Simulation summary

[r²SCAN] Y₃AgPd₂Si₂Ge (space group Amm2), +3% strain applied along the [100] axis: volume per atom = 19.5 Å³/atom
[r²SCAN+D3(BJ)] CdSe (space group R3̄m): volume per atom = 30.6 Å³/atom [expt.: CdSe (P63mc): volume = 28.05 Å³/atom (diffraction)]
[GGA-PBEsol] Ge3Pb8C (space group P3m1): volume per atom = 32.4 Å³/atom
[MACE-MPA-0 (machine-learned potential)] Sc₃Sb₂Te (space group P6₃/mmc), -1% strain applied along the [11̄00] axis: volume per atom = 25.5 Å³/atom
[GGA-PBEsol] CsGeO₆Br (space group P312) (remark: doubtful: two programs disagree under PBEsol): volume per atom = 15.7 Å³/atom
[GGA-PBEsol] Al₈As₃Sb₅ (space group R3m), external pressure of 8 GPa: volume per atom = 24.1 Å³/atom
[GGA-PBEsol] BaSr₃O₃ (space group Ima2): volume per atom = 27.0 Å³/atom
[GGA-PBEsol] Ge6SSe4Te (space group Cm), at 3 GPa: volume per atom = 21.0 Å³/atom
[GGA-PBEsol] Na3CrH6 (space group C2/m): volume per atom = 11.0 Å³/atom
[BLYP] half-Heusler LuNiSb: volume per atom = 21.5 Å³/atom [expt.: volume = 20.04 Å³/atom (diffraction)]
[HSEsol] MgLaIrGe₂ (space group I4̄m2), +2.4% strain applied along the [001] axis: volume per atom = 19.3 Å³/atom
[GGA-PBEsol] Pb2ZrO2Se2 (space group I4/mmm): volume per atom = 19.9 Å³/atom
[GGA-PBEsol] YSc₂InN₄ (space group Cm): volume per atom = 12.3 Å³/atom
[GGA-PBEsol] Ag₁₂CuIn₃ (space group P4/mmm), +2.4% strain applied along the [110] axis: volume per atom = 17.2 Å³/atom
[SevenNet-0 (machine-learned potential)] Ac₂OH₄ (space group R3̄m): volume per atom = 14.1 Å³/atom
[vdW-DF-cx] SrNiPb₂ (space group Cmcm), external pressure of 3 GPa: volume per atom = 24.9 Å³/atom
[PET-OMat-S (machine-learned potential)] HfVO₄ (space group C2/m), under biaxial strain of +1.6% in the (001) plane: volume per atom = 13.7 Å³/atom
[r²SCAN] periclase (MgO): volume per atom = 9.2 Å³/atom [expt.: volume = 9.35 Å³/atom (300 K, diffraction)]
[PET-MAD-S 1.6 (machine-learned potential)] Hf4InAl (space group Cmmm): volume per atom = 21.0 Å³/atom
[PET-OMat-S (machine-learned potential)] Na₃BiAs₆Se₁₂ (space group P3̄): volume per atom = 28.9 Å³/atom
[GFN1-xTB (tight binding)] HfTi₄N₅ (space group Immm), +0.5% strain applied along the [010] axis: volume per atom = 9.4 Å³/atom
[LDA] AlSI (space group P2₁/m): volume per atom = 27.7 Å³/atom
[MACE-MPA-0+D3(BJ) (machine-learned potential)] tetradymite-type Bi2Te2Se (space group R-3m), -0.75% uniaxial strain along [1-100]: volume per atom = 32.0 Å³/atom
[GGA-PBEsol] TiC (space group P6₃/mmc), external pressure of 6 GPa: volume per atom = 10.3 Å³/atom [expt.: TiC (Fm-3m) at ambient pressure: volume = 10.13 Å³/atom (diffraction)]
[r²SCAN] TaS (space group P6₃/mmc): volume per atom = 15.3 Å³/atom
[PET-MAD-S 1.6 (machine-learned potential)] TaCrW₂C₃ (space group R3m): volume per atom = 10.9 Å³/atom
[LDA] Rh2O3(II)-type Ga₂O₃: volume per atom = 9.3 Å³/atom [expt.: Ga2O3 (C2/m): volume = 10.44 Å³/atom (273 K, diffraction)]
[MACE-MPA-0 (machine-learned potential)] YAu₂Cu₃O₆ (space group C2/m): volume per atom = 15.3 Å³/atom
[PET-MAD-S 1.6 (machine-learned potential)] RbSrRhF₆ (space group F4̄3m): volume per atom = 14.6 Å³/atom
[HSE06] AgZnGaS₃ (space group Cm), under biaxial strain of +1% in the (001) plane: volume per atom = 21.3 Å³/atom
[AM05] HfV2N (space group P4/nmm): volume per atom = 12.4 Å³/atom
[r²SCAN+rVV10] TiNi (space group R3̄m): volume per atom = 13.7 Å³/atom [expt.: TiNi (P21/m): volume = 13.73 Å³/atom (diffraction)]